| compound | symmetry | system | theory | remark | result | experimental value |
|---|---|---|---|---|---|---|
| hcp Al | P63/mmc | (10-10) surface, 12.3 Å film | DFT-r2SCAN | doubtful | density of states within about 0.2 eV of the Fermi level 0.404 states/eV per atom | - |
| hexagonal HfC | P6₃mc | point defect N_C (site 1 of 2), 6.25% N doping | DFT-PBE | doubtful | net spin moment of the cell 0.278 μB; largest spin moment on one atom 0.011 μB | - |
| ZrTa4C5 | C2/m | - | DFT-PBEsol | - | density of states within about 0.2 eV of the Fermi level 0.284 states/eV per atom; shear modulus (Hill average) 224.9 GPa; Young's modulus (Hill average) 547.1 GPa; Poisson's ratio (Hill average) 0.216; longitudinal speed of sound in a polycrystal 6.932 km/s; transverse speed of sound in a polycrystal 4.171 km/s | Ta0.8Zr0.2C (alloy, Fm-3m): Young's modulus = 520 GPa (nanoindentation); ZrTa4C5 (Fm-3m): shear modulus = 178 GPa (298 K, about 91% dense), Poisson's ratio = 0.212 (298 K, about 89% dense) |
| orthorhombic ZrV₂W₃Si₃ | Amm2 | - | LAK | doubtful: it includes the strain energy of another functional's geometry | energy of formation -0.29 eV/atom | - |
| IrPt3 | Pm-3m | - | DFT-PBEsol | - | density of states within about 0.4 eV of the Fermi level 1.406 states/eV per atom; Drude plasma energy (mean over directions) 8.229 eV; resistivity times mean free path, ρλ (mean over directions) 4.041 10⁻¹⁶ Ω m²; energy of mixing from Pt and Ir in the Fm-3m structure 77.31 meV/atom | - |
| W2MoReSe8 | Pmm2 | As substituting for Se (site 1 of 4), 1 in 16 | PET-OMat-S (machine-learned potential) | doubtful: it includes the strain energy of another functional's geometry | substitution energy 1.14 eV | - |
| orthorhombic WMo₃S₈ | Imm2 | point defect Fe_Mo (site 2 of 2), substitution level 1/6 | PET-OMat-S (machine-learned potential) | doubtful: it includes the strain energy of another functional's geometry | substitution energy 2.42 eV | - |
| monoclinic HfVTe₄ | P2/m | sheet, number of layers: 1 | PBE+D3(BJ) | - | cleavage energy 0.59 J/m2 | - |
| orthorhombic TiGeO₄ | Cmmm | - | DFT (LDA) | - | theoretical smallest direct gap 1.159 eV | - |
| SnSi2Ge3 | P3m1 | (11-20) surface, 8.1 Å film, hydrogen-capped | DFT-PBE | - | electron affinity 3.38 eV | - |
| AuAg | R-3m | neutral N interstitial, 32-atom cell | DFT-PBEsol | doubtful | density of states within about 0.4 eV of the Fermi level 0.320 states/eV per atom | - |
| cubic SrF₂ | - | point defect Na_Sr, substitution level 1/8 | vdW-DF-C09 | - | net spin moment of the cell 1 μB; largest spin moment on one atom 0.103 μB | - |
| (0 1 0) monoclinic Hf₂TiMoC₄ surface | C2/m | 4.7 Å thin film | DFT-PBEsol | - | work function 3.86 eV | - |
| zinc-blende AlP | F4̄3m | point defect As_P, substitution level 1/16 | SevenNet-l3i5 (machine-learned potential) | - | substitution energy 0.28 eV | - |
| monoclinic In₅AlGa₂Te₈ | C2 | - | SCAN | doubtful: it includes the strain energy of another functional's geometry | energy of formation -0.27 eV/atom | - |
| orthorhombic CdScInSe₄ | P222 | - | DFT-HSE06 | - | theoretical band gap 2.00 eV | - |
| hexagonal LiBaP | P6̄2m | point defect Se_P (next to 6 Ba and 3 Li), 16.7% Se doping | DFT-PBEsol | - | lattice constant a 7.567 Å; lattice constant c 4.517 Å; mean distance from the doped site to its 9 nearest neighbours 3.197 Å; change in volume per atom 0.257 % | - |
| (0 1 0) orthorhombic SrCaH₄ surface | Pmc2₁ | 20.8 Å thin film | DFT-PBEsol | - | theoretical smallest direct gap 2.776 eV | - |
| trigonal NbWSSe₃ | P3m1 | point defect Nb_W×, 24-atom simulation cell | vdW-DF2 | doubtful | density of states within about 0.4 eV of the Fermi level 0.546 states/eV per atom | - |
| Zn2SSe | P3m1 | (11-20) surface, 5.8 Å film | HSE06@PBE | - | ionization energy 6.66 eV | - |
| SnSiGe2 | P3m1 | - | LAK | - | density of states within about 0.4 eV of the Fermi level 0.049 states/eV per atom | - |
| monoclinic TiGe₂O₆ | C2 | - | DFT-PBEsol | doubtful | hole mass (harmonic mean over directions) 3.946 m_e | - |
| orthorhombic Sc₂AlN₃ | Cmcm | - | PET-OMat-S (machine-learned potential) | - | volume 10.6 Å³/atom | - |
| hexagonal MoSeTe | P6₃mc | sheet, 3-layer slab | PBE+D3(BJ) | - | cleavage energy 0.68 J/m2 | - |
| (1 1 0) antifluorite Na₂Se surface | - | 14.5 Å thin film | DFT-r2SCAN | - | electron affinity 2.25 eV | - |
| (1 0 0) tetragonal LiMnPO₄ surface | I4̄ | 12.1 Å thin film | DFT-PBEsol | - | ionization energy 5.50 eV | - |
| (112̄0) trigonal PtCuAl₃ surface | P3m1 | 8.5 Å thin film | RPBE | - | work function 4.54 eV | - |
| ZrTe2 | P-3m1 | sheet, 1 layer | DFT (LDA) | - | density of states within about 0.2 eV of the Fermi level 0.338 states/eV per atom | - |
| tetragonal HfNi₄P₂ | P4₂/mnm | - | DFT-PBEsol | - | density of states within about 0.4 eV of the Fermi level 0.666 states/eV per atom | - |
| hexagonal Tl₃Br₂I | P6̄m2 | point defect V_Tl× (next to 3 Br and 3 I), 24-atom simulation cell, with respect to the elemental phases | RPBE | - | defect formation energy 2.17 eV | - |
| Co2Ni2Cu | R-3m | (10-11) surface, 8.5 Å film | r²SCAN+rVV10 | - | work function 4.58 eV | - |
| trigonal Cd₂SSe | P3m1 | - | DFT-PBEsol | - | energy of formation -0.60 eV/atom | - |